DFT results

At the DD-r2SCANH level, Al5BO5 (R3, no. 146) shows a theoretical band gap of 4.88 eV.
At the HSE level, titanium vanadium oxide (Ti2VO6) (P4_2/mnm, no. 136) shows a theoretical band gap of 2.76 eV.
At the DD-RSH-CAM with spin-orbit coupling level, CuBSeS (I2_12_12_1, no. 24) shows a theoretical band gap of 2.82 eV.
According to evGW0, ZnGa2GeN4 (Pmn21) has a theoretical band gap of 3.64 eV. When ZnGa2GeN4 (alloy, P63mc) is measured, the band gap is 3.02 eV.
At the HSE level, SrCaMg4BiSb3 (P2_1/m, no. 11) shows a theoretical band gap of 1.06 eV.
According to HSE, Li3ScTiV3Co5Ge5 (Imm2, no. 44) has a theoretical band gap of 1.06 eV.
At the HSE level, palladium platinum sulfide (PdPt7S8) (P-4, no. 81) shows a theoretical band gap of 1.08 eV.
At the evGW0 level, (S4)(S6)(As4O6)2 (Cm, no. 8) shows a theoretical band gap of 2.82 eV.
According to r²SCAN, thorium boride (ThB4) (P4/mbm, no. 127) has a theoretical band gap of 0.00 eV.
According to r2SCAN+rVV10, calcium titanium niobium oxide (Ca7Ti6Nb2O24) (R32, no. 155) has a theoretical band gap of 2.74 eV.
At the HSE level, GeSi11C12 (P-4m2, no. 115) shows a theoretical band gap of 2.15 eV.
At the HSE06+D3 level, SO2 (Aea2, no. 41) shows a theoretical band gap of 4.33 eV.
At the HSE level, SiC (Pm-3n, no. 223) shows a theoretical band gap of 2.85 eV. As measured, SiC (phase not stated) has a band gap of 3.0 eV (indirect, at low temperature).
At the HSE level, Cs2ZnAlAs2Br (I-4m2, no. 119) shows a theoretical band gap of 1.16 eV.
According to G0W0 with spin-orbit coupling, bismuth magnesium aluminum telluride (BiMg2AlTe2) (P3m1, no. 156) has a theoretical band gap of 0.99 eV.
According to r²SCAN, MnCu7 (Fm-3m) has a theoretical band gap of 0.00 eV.
According to DD-r2SCANH with spin-orbit coupling, RhSiSe (P2_1/c, no. 14) has a theoretical band gap of 0.98 eV.
At the HSE level, CaDy14ZrSe6S18 (C2, no. 5) (remark: 4f levels left out) shows a theoretical band gap of 1.09 eV.
At the HSE level, sodium gadolinium titanium oxide (NaGdTi2O6) (Cmcm, no. 63) shows a theoretical band gap of 3.74 eV.
According to HSE, Cu6HfTaTe7I (R3m, no. 160) has a theoretical band gap of 0.62 eV.
At the r2SCAN+rVV10 level, niobium vanadium oxide (NbV3O10) (P-4m2, no. 115) shows a theoretical band gap of 1.51 eV.
According to HSE, magnesium cadmium sulfide (MgCdS2) (Pmc2_1, no. 26) has a theoretical band gap of 3.25 eV.
At the r2SCAN+rVV10 level, SnGeS2 (Cmcm, no. 63) shows a theoretical band gap of 0.70 eV.
At the r²SCAN level, palladium tungsten oxide (Pd2WO4) (C2/c, no. 15) shows a theoretical band gap of 0.00 eV.
According to HSE, Li2ZnGeS4 (I-4) has a theoretical band gap of 3.90 eV. Experimentally, Li2ZnGeS4 (β, monoclinic, Pc) has a band gap of 3.49 eV.
According to DD-r2SCANH with spin-orbit coupling, indium aluminum antimonide (InAl3Sb4) (P-43m, no. 215) has a theoretical band gap of 1.36 eV.
According to HSEsol, magnesium tantalum copper arsenide (Mg2TaCu3As4) (P-42m, no. 111) has a theoretical band gap of 1.28 eV.
According to HSE, Pt2Se3S (P-3m1) has a theoretical band gap of 0.32 eV.
According to HSE, Cu2MgIn2S5 (Cm) has a theoretical band gap of 1.30 eV.
According to HSE, NaCa3Gd4Ti3Ta4NbO28 (P1, no. 1) has a theoretical band gap of 4.49 eV.
According to r2SCANh, Zn3Si2As6H4 (I2_12_12_1, no. 24) has a theoretical band gap of 2.24 eV.
At the DD-RSH-CAM level, BeSiN2 (P-4m2, no. 115) shows a theoretical band gap of 5.66 eV.